DFT results

GeSi3 (Cmcm), -2.25% biaxial strain in the (001) plane
functional: HSE06
calculated min. direct gap: 0.786 eV

Cs₂LuAgBr₆ (Fm3̄m)
functional: WC
calculated min. direct gap: 3.052 eV

Cd3ZnSe2Te2 (Amm2)
functional: r2SCAN+rVV10
calculated min. direct gap: 0.892 eV

Ba₄AsTe₂I (I4/mmm)
functional: r2SCAN
calculated min. direct gap: 1.128 eV

ScIn₂AlN₄ (Cmmm), under 1.5 GPa pressure
functional: HSE06
calculated min. direct gap: 2.285 eV

Cu₂CdGeSe₄ (copper cadmium germanium selenide) (I4̄), at the lattice parameters of Cu₂ZnGeSe₄
functional: HSE06
calculated min. direct gap: 1.165 eV
expt.: unstrained Cu2CdGeSe4 (tetragonal stannite, I-42m): band gap 1.2 eV (single crystal, 300 K, optical absorption)

GaSiCN (P3m1)
functional: LDA
calculated min. direct gap: 2.959 eV

CuAu-ordered copper indium sulfide
functional: HSE06
calculated min. direct gap: 1.251 eV
reciprocal of the direction-averaged inverse hole effective mass: 0.383 mₑ
expt.: CuInS2 (chalcopyrite, I-42d): band gap 1.55 eV (single crystal, optical absorption); CuInS2 (roquesite, I-42d): hole mass 1.3 m_e (Hall effect)

BaSrTa₂N₂Se₄ (I4mm)
functional: HSE06
calculated min. direct gap: 0.680 eV

InAuI₂ (C2/m), uniaxially strained by +0.5% along [100]
functional: B1WC
calculated min. direct gap: 1.859 eV

MgCd₂Se₃ (P3̄m1)
functional: HSE06
calculated min. direct gap: 1.682 eV

PbCO2Cl (C2/m), +1% biaxial strain in the (010) plane
functional: MN15
calculated min. direct gap: 6.225 eV

InAu₂AsTe₄ (P1)
functional: sX-LDA
calculated min. direct gap: 0.745 eV

Al₄PAs₂Sb (R3m), uniaxial ε_[0001] = +3%, ε_⊥ = 0
functional: PBE0
calculated min. direct gap: 1.889 eV

B3As2Sb (I-4m2), -2% biaxial strain in the (001) plane
functional: HSE06
calculated min. direct gap: 1.677 eV

InBiO₃ (R3̄), under 2 GPa pressure
functional: HSE06
calculated min. direct gap: 2.907 eV

Sb₄S₅ (P2₁)
functional: rVV10
calculated min. direct gap: 1.227 eV

Sr₂TeBr₂ (R3̄m)
functional: rev-vdW-DF2
calculated min. direct gap: 2.920 eV

CuGaI4 (I-4), at 1 GPa
functional: PBEsol+D3(BJ)
calculated min. direct gap: 1.381 eV

Al₄InNPAs₃ (Cm), at the lattice parameters of Al₄GaNPAs₃
functional: HSE06
calculated min. direct gap: 1.656 eV

ZnHfN₂ (P3m1), uniaxially strained by +4.5% along [0001]
functional: GW (G₀W₀@r2SCAN)
calculated min. direct gap: 3.092 eV

Cs₂SrSnTe₄ (I4̄2m), at the lattice parameters of Rb₂SrSnTe₄
functional: HSE12s
calculated min. direct gap: 2.123 eV

AgCd₂AlTe₄ (I4̄2m), under 3 GPa pressure
functional: HSE06
calculated min. direct gap: 1.990 eV

Ge₃S₃SeTe₂ (P31m), at the lattice parameters of Hf₃S₃SeTe₂
functional: HSE06+D3(BJ)
remark: doubtful
calculated min. direct gap: 0.471 eV